First-principles data

We ran DFT (PBEsol) on Mo2Ru2CoIrSi6 in Fmm2 (+3.6% shear strain between [010] and [001]) (remark: without LO-TO splitting) and found that its top optical phonon is 380 cm⁻¹. When VTaGe4 in C2/m, monoclinic is calculated with PET-OMAD-S (machine-learned potential), the shear modulus (Hill average) is 97.94 GPa, the Young's modulus (Hill average) is 239.7 GPa, the Poisson's ratio (Hill average) is 0.224, the longitudinal speed of sound in a polycrystal is 5.370 km/s, the transverse speed of sound in a polycrystal is 3.203 km/s and the elastic Debye temperature is 426.6 K. We ran LAK on beta-MoB (+0.5% (010) biaxial strain) and found that its density of states within about 0.2 eV of the Fermi level is 0.425 states/eV per atom, its mean Fermi velocity is 6.000 10⁵ m/s, its energy relative to the unstrained cell is 0.824 meV/atom and its mean in-plane stress, positive in tension is 2.650 GPa. We ran PET-MAD-S 1.6 (machine-learned potential) on Ir5Pt3 in P4/mmm, tetragonal (at a pressure of 7.5 GPa) (remark: without LO-TO splitting) and found that its top optical phonon is 215 cm⁻¹. When Zn2SnO4 in Imma, orthorhombic is calculated with vdW-DF2, the theoretical smallest direct gap is 0.518 eV. We ran DFT (PBEsol) on Zr2VZn in P4/mmm, tetragonal and found that its density of states within about 0.2 eV of the Fermi level is 1.329 states/eV per atom, its mean Fermi velocity is 2.679 10⁵ m/s, its shear modulus (Hill average) is 32.58 GPa, its Young's modulus (Hill average) is 89.54 GPa, its elastic constant C11 is 149.5 GPa and its elastic constant C12 is 124.8 GPa. We ran DFT (PBEsol) on LuScNb2O8 in Cm (on the lattice of LuAlNb2O8) (remark: without LO-TO splitting) and found that its top optical phonon is 920 cm⁻¹. When Ta2NbAsP2 in Amm2, orthorhombic ([001] axis strained uniaxially by -3%) is calculated with TM, the density of states within about 0.2 eV of the Fermi level is 0.136 states/eV per atom, the energy relative to the unstrained cell is 10.21 meV/atom and the uniaxial stress, positive in tension is -6.676 GPa. When monoclinic NaN3 is calculated with DFT (r2SCAN), the lattice constant a is 6.125 Å, the lattice constant b is 3.651 Å, the lattice constant c is 5.200 Å, the density is 1.929 g/cm³, the mean distance to the nearest neighbour is 1.492 Å and the mean distance from Na to its 6 nearest neighbours is 2.491 Å. In the lab, it shows a = 6.211, b = 3.658, c = 5.323 Å (on the paper's own axes). In the lab, NaN3 (F5_1, trigonal, R-3m) shows a density of 1.846 g/cm³. When L12 ZrRh3 in Pm-3m (+2.4% biaxial strain in the (111) plane) is calculated with HSE03 (remark: without LO-TO splitting), the top optical phonon is 213 cm⁻¹. When IrCu3 in Pmm2 is calculated with DFT (PBEsol), the energy of formation is 0.12 eV per atom. When SrRhNi in Imma, orthorhombic is calculated with PET-OMat-S (machine-learned potential), the volume is 18.2 Å³ per atom. We ran optB88-vdW on Fr2MoAgBr6 in Fm-3m, cubic and found that its volume is 32.8 Å³ per atom. When Rb3Ag2I5 in Immm is calculated with DFT (PBEsol), the mean electron mass is 0.26 electron masses. When TaTi3CN3 in P-6m2 is calculated with SevenNet-0 (machine-learned potential), the bulk modulus is 221 GPa. When Ti3CuAl2 in P3m1 is calculated with AM05, the theoretical band gap is 0.00 eV. We ran HSE12s on SrPdAg4 in P-6m2, hexagonal and found that its theoretical band gap is 0.00 eV. We ran hybrid DFT (HSE06) on KSeO2Br in P21/m, monoclinic and found that its volume is 26.8 Å³ per atom. When InGaAl3P5 in Imm2, orthorhombic (+1% (001) biaxial strain) is calculated with GFN1-xTB (tight binding), the energy relative to the unstrained cell is 1.316 meV/atom and the mean in-plane stress, positive in tension is 0.921 GPa. When Rb4H4TeS3 in Cm, monoclinic is calculated with DD-PBE0, the theoretical smallest direct gap is 3.347 eV. We ran DFT (PBEsol) on NiRhSi4 in P4/mmm (remark: doubtful) and found that its density of states within about 0.4 eV of the Fermi level is 0.238 states/eV per atom. When Be2Zn2STe3 in P-4m2 is calculated with DFT (PBEsol), the energy of formation is -0.44 eV per atom. When In2SnTe2S3 in P1, triclinic is calculated with DFT (PBEsol) (remark: doubtful), the mean electronic relative permittivity is 7.439 and the long-wavelength refractive index (mean over directions) is 2.728. When Al4CS2O2 in Cmc21, orthorhombic is calculated with DFT (r2SCAN) (remark: doubtful: the cell and its end members may not have kept one structure), the energy of mixing from Al4CO4 and Al4CS4 in the Cmc21 structure is 115.4 meV/atom. We ran DD-r²SCANH on BiGaO3 in Pcca, orthorhombic ([001] axis strained uniaxially by +2.4%) and found that its theoretical band gap is 3.84 eV. When Mg3ZrAu4 in Im-3m is calculated with hybrid DFT (HSE06), the theoretical band gap is 0.00 eV. We ran hybrid DFT (HSE06) on Ba3Fe2PbO9 in P-3m1, trigonal (remark: not the ground state) and found that its theoretical band gap is 0.00 eV. We ran HSE12s on B2 RhMn (in the unit cell of RhGa) (remark: without LO-TO splitting) and found that its top optical phonon is 266 cm⁻¹. We ran DFT (PBEsol) on CaF2-type PtAl2 and found that its lowest optical phonon at the zone centre (negative if imaginary) is 238.1 cm⁻¹. When TaNb4Mo in Cmmm, orthorhombic (+2% [100] uniaxial strain, lateral dimensions fixed) is calculated with DFT (PBEsol), the density of states within about 0.2 eV of the Fermi level is 1.221 states/eV per atom, the energy relative to the unstrained cell is 6.496 meV/atom and the uniaxial stress, positive in tension is 5.826 GPa. We ran hybrid DFT (HSE06) on Al3Sb2As in Cm, monoclinic (remark: doubtful: it includes the strain energy of another functional's geometry) and found that its energy of formation is -0.37 eV per atom. We ran DFT (LDA) on Pt3Se2 in R32 and found that its density of states within about 0.2 eV of the Fermi level is 0.373 states/eV per atom.